DFT results

With HSE06 hybrid DFT, we obtain for betaII-trilithium vanadate a calculated band-gap energy of 5.87 eV. Measurements on it find an optical gap of 3.87 eV (single crystal, UV-visible transmission edge). Calculations on PbMg(CO3)2 in R-3 with DD-r²SCANH with spin-orbit coupling yield a calculated band-gap energy of 6.75 eV. Calculations on Ga2AlTe3 in C2/m with DD-r²SCANH with spin-orbit coupling yield a calculated band-gap energy of 2.11 eV. Calculations on Sc4SeS5 in C2/m with HSE06 hybrid DFT yield a calculated band-gap energy of 0.99 eV. Calculations on K4BeAs2 in R-3m with an optimally tuned hybrid with spin-orbit coupling yield a calculated band-gap energy of 2.26 eV. With r²SCAN+rVV10, we obtain for Fe6Ga in R-3m a calculated band-gap energy of 0.00 eV. Calculations on Li2ZnS2 in P3m1 with DD-RSH-CAM with spin-orbit coupling yield a calculated band-gap energy of 4.19 eV. With DD-r²SCANH with spin-orbit coupling, we obtain for magnesium metagermanate ilmenite a calculated band-gap energy of 7.67 eV. In the lab, MgGeO3 (Pbca) shows an optical gap of 5.68 eV (polycrystal, 295 K, diffuse reflectance).